Calculated properties

Hf2TaMoGe2 (space group Pmc21) was studied in GGA-PBEsol, where its volume equals 17.2 Å³ per atom.
Within HISS, Mo4Cu3 (space group Fmmm) (on the lattice of Mo4Ag3) is found to have a density of states within about 0.2 eV of the Fermi level of 0.593 states/eV per atom.
Within GGA-PBEsol, BaLaO6I (space group P312) (on the lattice of BaLuO6I) is found to have an electron effective mass of 0.64 electron masses.
Within SevenNet-0 (machine-learned potential), rhombohedral TiVCN (space group No. 160) is found to have a volume of 9.4 Å³ per atom.
monoclinic ScOF (space group No. 14) was studied in DFT-LDA, where its electron effective mass equals 2.44 electron masses.
Within GGA-PBEsol, hexagonal CeAuGe (space group No. 186) ((11-20) in-plane biaxial strain of -2.4%) is found to have a lattice constant a of 4.346 Å, a lattice constant c of 7.594 Å, a density of 10.72 g/cm³, a mean distance to the nearest neighbour of 2.703 Å, a shortest distance from Au to its first shell of neighbours of 2.535 Å and a longest distance from Au to its first shell of neighbours of 2.577 Å. When unstrained CeAuGe (P63mc) is measured, a = 4.457, c = 7.91 Å (polycrystal, powder X-ray diffraction).
VAu3 (space group Pm-3m) (on the lattice of VRh3) was studied in vdW-DF-C09, where its elastic constant C12 equals 465.6 GPa, its elastic constant C44 equals 123.2 GPa, its largest spin moment on one atom equals 2.595 μB and its Poisson's ratio (Hill average) equals 0.451.
Within sX-LDA, tetragonal BaIr2BAs (space group No. 107) (shear strain of +5.4% between the [110] and [001] directions) is found to have a density of states within about 0.2 eV of the Fermi level of 0.252 states/eV per atom.
Within r²SCAN, AuAgF6 (space group P-3) is found to have a volume of 16.7 Å³ per atom.
Within GFN1-xTB (tight binding), tetragonal NbW7 (space group No. 123) (at p = 16 GPa) is found to have a volume of 16.0 Å³ per atom.
Within HSE06+D3, trigonal ZrAs2O6F2 (space group No. 164) (remark: doubtful: it relaxed to a cell whose proportions differ from the given one's by over 8%) is found to have a computed band gap of 5.87 eV.
Within GGA-PBEsol, tetragonal YbSrTi2O6 (space group No. 121) (at p = 4 GPa) is found to have a lattice constant a of 5.320 Å, a lattice constant c of 7.758 Å, a density of 6.844 g/cm³, a mean distance to the nearest neighbour of 2.032 Å and a mean distance from the Yb site to its 12 nearest neighbours of 2.694 Å.